{"compound": "CrRb₂Cl₂Br₂", "space_group": "I4/mmm, tetragonal", "system": "at the lattice parameters of Rb₂MgCl₂Br₂", "method": "SevenNet-l3i5 (machine-learned potential)", "stiffness matrix element C44 [GPa]": 1.28, "Poisson's ratio (Voigt–Reuss–Hill average)": 0.363}
{"compound": "GaZnPdIr₂FeTi₂", "space_group": "I2₁2₁2₁, orthorhombic", "system": "[100] axis strained uniaxially by -2.4%", "method": "GGA-PBEsol", "V/N [A^3/atom]": 13.5}
{"compound": "diiron silicide", "space_group": "P3̄m1, trigonal", "system": "spin-polarized, FM", "method": "PBEsol+SOC", "net magnetization [Bohr magnetons per atom]": 0.66}
{"compound": "ordered In₀.₇₅Ga₀.₂₅P₀.₂₅Sb₀.₇₅", "space_group": "Pm, monoclinic", "method": "PET-MAD-S 1.6 (machine-learned potential)", "θD from elastic constants [K]": 224.5}
{"compound": "TaCoNi2", "space_group": "Amm2", "system": "+3% biaxial strain in the (001) plane", "method": "r²SCAN", "remark": "doubtful: two programs disagree under PBEsol", "index of refraction at 589 nm": 4.756, "extinction coefficient κ (λ = 589 nm)": 3.863, "extinction coefficient κ (λ = 193 nm)": 2.442}
{"compound": "Co₄TaSc₃", "space_group": "P4/mmm, tetragonal", "method": "r²SCAN", "electronic DOS in a window of about ±0.2 eV centered on the Fermi energy [states/eV per atom]": 0.838}
{"compound": "WRu2Zn", "space_group": "Fm-3m", "method": "AM05", "formation enthalpy [eV per atom]": -0.09}
{"compound": "Ag3SO4F", "space_group": "P-43m", "method": "GGA-PBEsol", "V/N [A^3/atom]": 13.5}
{"compound": "MoReSe₄", "space_group": "Cmm2, orthorhombic", "method": "SCAN+rVV10", "formation enthalpy [eV per atom]": -0.38}
{"compound": "FeNi8Cu2", "space_group": "C2/m", "method": "r²SCAN", "electronic DOS in a window of about ±0.4 eV centered on the Fermi energy [states/eV per atom]": 0.852, "spin polarisation near the Fermi level [%]": -64.50, "maximum spin magnetic moment on a single atom [Bohr magnetons]": 3.082}
{"compound": "TaLi₃SSe₃", "space_group": "R3m, rhombohedral", "method": "HSE06", "V/N [A^3/atom]": 30.4}
{"compound": "Al2Co", "space_group": "I41/amd", "method": "GGA-PBEsol", "electronic DOS in a window of about ±0.2 eV centered on the Fermi energy [states/eV per atom]": 0.587}
{"compound": "AuNa₃Te₂", "space_group": "I4₁32, cubic", "method": "mBEEF", "calculated band gap [eV]": 2.72}
{"compound": "Au₄Pd₃Hf₂", "space_group": "C2/m, monoclinic", "method": "PET-MAD-S 1.6 (machine-learned potential)", "formation enthalpy [eV per atom]": -0.62}
{"compound": "Mo₅Ta₂", "space_group": "C2/m, monoclinic", "method": "HSE06", "incompressibility [GPa]": 267}
{"compound": "chlorine", "space_group": "Cmce, orthorhombic", "method": "PET-OMAD-S+D3(BJ) (machine-learned potential)", "remark": "doubtful: it relaxed to a cell whose proportions differ from the given one's by over 8%; without LO-TO splitting", "maximum zone-center phonon frequency (no LO-TO splitting) [cm-1]": 467, "experiment": "highest zone-centre phonon = 540 cm⁻¹ (15 K, Raman spectroscopy)"}
{"compound": "AlZnSr₆", "space_group": "Cmmm, orthorhombic", "method": "HSE06", "electronic DOS in a window of about ±0.2 eV centered on the Fermi energy [states/eV per atom]": 0.547}
{"compound": "Pb5SO8", "space_group": "P21/c", "system": "+1% biaxial strain in the (001) plane", "method": "mTASK", "calculated Eg (direct) [eV]": 3.940}
{"compound": "VNbS₂Se₂", "space_group": "P3̄m1, trigonal", "system": "spin-polarized, FM", "method": "rVV10", "a [Å]": 3.409, "unit-cell edge length c [Å]": 12.10, "mass per unit volume [g/cm^3]": 4.989, "mean nearest-neighbour distance [Å]": 2.512}
{"compound": "GaAsS4", "space_group": "I-4", "method": "HSE06", "stiffness matrix element C33 [GPa]": 40.33, "stiffness matrix element C44 [GPa]": 22.98, "Poisson's ratio (Voigt–Reuss–Hill average)": 0.216, "longitudinal wave velocity of the polycrystalline aggregate [km s⁻¹]": 3.618, "transverse elastic wave velocity in the polycrystal [km s⁻¹]": 2.179, "θD from elastic constants [K]": 246.0}
{"compound": "vanadium tetrafluoride", "space_group": "P2₁/c, monoclinic", "system": "spin-polarized, FM", "method": "rev-vdW-DF2", "maximum spin magnetic moment on a single atom [Bohr magnetons]": 0.982}
{"compound": "W₃S₂Se₂Te₂", "space_group": "P3m1, trigonal", "method": "r2SCAN+D3(BJ)", "remark": "doubtful: the gap is so narrow that the bands may be crossed or inverted", "calculated Eg (direct) [eV]": 0.106}
{"compound": "In4AlPAs4", "space_group": "Imm2", "method": "HSE06", "calculated Eg (direct) [eV]": 0.883}
{"compound": "Ga₄PtRu₃", "space_group": "R3̄m, rhombohedral", "method": "rMS-RPBEl", "electronic DOS in a window of about ±0.2 eV centered on the Fermi energy [states/eV per atom]": 0.286}